ZrWC in P3m1, no. 156 by DFT (PBEsol) (remark: without LO-TO splitting) -> top optical phonon 631 cm⁻¹
MgTe in F-43m by DFT (PBEsol) (remark: without LO-TO splitting) -> top optical phonon 238 cm⁻¹ [measured: MgTe (phase not stated): zone-centre TO phonon 235 cm⁻¹ (300 K, Raman spectroscopy)]
CaAl2TiO6 in R32 by MACE-MPA-0 (machine-learned potential) (remark: without LO-TO splitting) -> top optical phonon 786 cm⁻¹
Al4B4P5As3 in P3m1 by MACE-MPA-0 (machine-learned potential) (remark: without LO-TO splitting) -> top optical phonon 603 cm⁻¹
GeSnO2 in P4mm, at 2 GPa by PET-OMat-S+D3(BJ) (machine-learned potential) (remark: without LO-TO splitting) -> top optical phonon 493 cm⁻¹
SnReTe<sub>4</sub> in P2/m, no. 10 by PET-OMAD-S (machine-learned potential) (remark: doubtful: it relaxed to a cell whose proportions differ from the given one's by over 8%; without LO-TO splitting) -> top optical phonon 170 cm⁻¹
AgCoAl2 in R3m by EAM (force field) (remark: without LO-TO splitting) -> top optical phonon 295 cm⁻¹
ordered HgS<sub>0.6</sub>Se<sub>0.4</sub> in R3m, no. 160 by DFT-LDA (remark: without LO-TO splitting) -> top optical phonon 281 cm⁻¹
ScBN<sub>2</sub> in P-3m1, no. 164 by PET-OMat-S (machine-learned potential) (remark: without LO-TO splitting) -> top optical phonon 746 cm⁻¹
Mn<sub>2</sub>Re<sub>2</sub>O<sub>7</sub> in Fd-3m, no. 227 by PET-OMat-S (machine-learned potential) (remark: without LO-TO splitting) -> top optical phonon 705 cm⁻¹
calcite-type GaBO<sub>3</sub> by DFT-LDA (remark: without LO-TO splitting) -> top optical phonon 1255 cm⁻¹
HfGeO<sub>4</sub> in I-4m2, no. 119, at the lattice parameters of HfSiO<sub>4</sub> by DFT-LDA (remark: without LO-TO splitting) -> top optical phonon 866 cm⁻¹
TiSnO<sub>4</sub> in Pnc2, no. 30 by DFT (PBE) (remark: without LO-TO splitting) -> top optical phonon 752 cm⁻¹
TiMoCN in R3m, no. 160 by MACE-MPA-0 (machine-learned potential) (remark: without LO-TO splitting) -> top optical phonon 543 cm⁻¹
Hg in P6/mmm by DFT (PBE) (remark: without LO-TO splitting) -> top optical phonon 50 cm⁻¹
orthorhombic MgSiN<sub>2</sub> in Pna2<sub>1</sub>, no. 33, uniaxial strain ε = +1.2% along [010] by DFT (PBEsol) (remark: without LO-TO splitting) -> top optical phonon 944 cm⁻¹ [measured: unstrained MgSiN2 (wurtzite-derived orthorhombic, Pna21): highest zone-centre phonon 1026 cm⁻¹ (powder, Raman)]
Mg<sub>6</sub>S<sub>4</sub>SeTe in P3m1, no. 156 by DFT (PBEsol) (remark: without LO-TO splitting) -> top optical phonon 395 cm⁻¹
ordered Sn<sub>0.5</sub>Ge<sub>0.5</sub>O<sub>2</sub>, two-dimensional structure, +1.6% uniaxial strain along the shortest lattice vector by PBE+D3(BJ) (remark: without LO-TO splitting) -> top optical phonon 575 cm⁻¹
TiSiO<sub>4</sub> in P2, no. 3, uniaxial strain ε = -1.5% along [001] by SevenNet-l3i5 (machine-learned potential) (remark: without LO-TO splitting) -> top optical phonon 1102 cm⁻¹
CuBiSe2 in R3m by PET-OMat-S (machine-learned potential) (remark: without LO-TO splitting) -> top optical phonon 176 cm⁻¹
TiGe in F-43m, no. 216, at the lattice parameters of SnGe by PET-MAD-S 1.6 (machine-learned potential) (remark: without LO-TO splitting) -> top optical phonon 176 cm⁻¹
ordered Hf<sub>0.5</sub>Zr<sub>0.5</sub>O<sub>2</sub> in Cmmm, no. 65, pressure: 12 GPa by DFT (PBEsol) (remark: without LO-TO splitting) -> top optical phonon 844 cm⁻¹
ordered Hg<sub>0.5</sub>Zn<sub>0.5</sub>Se in P3m1, no. 156 by SevenNet-0 (machine-learned potential) (remark: without LO-TO splitting) -> top optical phonon 202 cm⁻¹
HfSe<sub>2</sub> in P2<sub>1</sub>/c, no. 14, +2% (100) biaxial strain by r2SCAN meta-GGA (remark: without LO-TO splitting) -> top optical phonon 237 cm⁻¹
Y<sub>2</sub>GeTiO<sub>6</sub> in R32, no. 155 by MACE-MPA-0+D3(BJ) (machine-learned potential) (remark: without LO-TO splitting) -> top optical phonon 653 cm⁻¹
Ru<sub>2</sub>Cu<sub>3</sub>Al<sub>5</sub> in P4/mmm, no. 123 by SevenNet-l3i5 (machine-learned potential) (remark: without LO-TO splitting) -> top optical phonon 410 cm⁻¹
sinoite (Si<sub>2</sub>N<sub>2</sub>O), -2% (010) biaxial strain by PET-OMat-S (machine-learned potential) (remark: without LO-TO splitting) -> top optical phonon 1077 cm⁻¹
YAl2InN4 in I-4m2 by PET-MAD-S 1.6 (machine-learned potential) (remark: without LO-TO splitting) -> top optical phonon 661 cm⁻¹
Al<sub>4</sub>P<sub>3</sub>N in P-43m, no. 215 by GFN1-xTB (tight binding) (remark: without LO-TO splitting) -> top optical phonon 383 cm⁻¹
Sb<sub>4</sub>Ga<sub>3</sub>BN<sub>8</sub> in Pm, no. 6 by PET-OMat-S (machine-learned potential) (remark: without LO-TO splitting) -> top optical phonon 1095 cm⁻¹
SnPtS<sub>2</sub>Se<sub>2</sub> in P2/m, no. 10 by MACE-MPA-0+D3(BJ) (machine-learned potential) (remark: without LO-TO splitting) -> top optical phonon 300 cm⁻¹
BiInTe<sub>3</sub>, two-dimensional structure by DFT (PBEsol) (remark: without LO-TO splitting) -> top optical phonon 160 cm⁻¹